DFT results

Compound & Space group & Method & V/N [Å^3/atom] & lab value \\
\hline
MgFe2Ga2N5 & C2 & r2SCAN & 11.4 & - \\
CoFe₆Ga & P4/mmm, no. 123 & r2SCAN & 11.9 & - \\
vanadium(III) oxyfluoride & P4₁2₁2, no. 92 & r2SCAN+U & 11.0 & - \\
BPd₆Sn₂ & Fm3̄m, no. 225 & r2SCAN & 15.4 & - \\
YbAg & Pnma & r2SCAN & 25.2 & volume = 26.72 Å³/atom (diffraction) \\
FeNa₂O₅P & Pbcn, no. 60 & r2SCAN & 11.8 & - \\
K8Ni2Mo3O16 & P1 & r2SCAN+U & 19.2 & - \\
Pb₂Rb₂S₃ & C2/c, no. 15 & r2SCAN+rVV10 & 31.9 & - \\
LiNi₃O₄ & C2/m, no. 12 & r2SCAN+U & 8.8 & - \\
potassium hexafluororhenate(IV) & P3̄m1, no. 164 & r2SCAN+rVV10 & 14.4 & volume = 15.34 Å³/atom (diffraction) \\
NiCrF6 & P-31c & r2SCAN+U & 11.3 & - \\
Sb2Te2Se & R-3m & r2SCAN+rVV10 & 30.8 & - \\
Hf₂Ni₂O₁₃Ta₃ & Pm, no. 6 & PBE & 14.0 & - \\
BIrPd & Fdd2, no. 43 & PBE & 12.6 & volume = 12.26 Å³/atom (diffraction) \\
Cs₂NiO₂ & I4/mmm, no. 139 & PBE & 27.5 & - \\
Lu3AsTe2Cl2 & Cmmm & r2SCAN & 29.2 & - \\
CoH₇Mg & C2/c, no. 15 & PBEsol & 8.5 & - \\
beta-Cl₃NY₂ & - & r2SCAN & 23.0 & volume = 21.86 Å³/atom (diffraction) \\
dicobalt phosphide & Pnma, no. 62 & r2SCAN+rVV10 & 10.5 & volume = 10.92 Å³/atom (diffraction) \\
urea (CH₄ON₂) & - & PBE & 9.9 & volume = 9.11 Å³/atom (293 K, diffraction) \\
ferrous oxide & P1̄, no. 2 & r2SCAN+U & 10.4 & FeO (R-3m): volume = 10.05 Å³/atom (10 K, diffraction) \\
Al₂EuSi₂ & P3̄m1, no. 164 & r2SCAN & 21.4 & volume = 21.98 Å³/atom (293 K, diffraction) \\
As₇Rb₃ & R3̄, no. 148 & r2SCAN+rVV10 & 33.2 & As7Rb3 (P21/c): volume = 33.38 Å³/atom (diffraction) \\
Ge₂PtSbSr & I4mm, no. 107 & r2SCAN & 22.8 & - \\